Computed values

With rev-vdW-DF2, we obtain for Pb2AlTaO6 (space group No. 123) a volume of 12.4 Å³ per atom.

With vdW-DF, we obtain for HfTaC2 (space group No. 10) (uniaxially strained by +2.4% along [100]) a calculated band gap of 0.00 eV.

With DFT (PBE), we obtain for LaB6 (space group Pm-3m) a volume of 10.2 Å³ per atom. When LaB6 (Pm-3m) is measured, the volume is 10.26 Å³/atom (diffraction).

Calculations on ordered CuBr0.5I0.5 (space group No. 26) with DFT (PBE) (remark: without LO-TO splitting) yield a highest zone-center phonon of 151 cm⁻¹.